## Ga2PAs (P3m1)
r2SCANh results
calculated band-gap energy: 1.79 eV
lab value: Ga2PAs (alloy, F-43m): band gap 2.0 eV (300 K)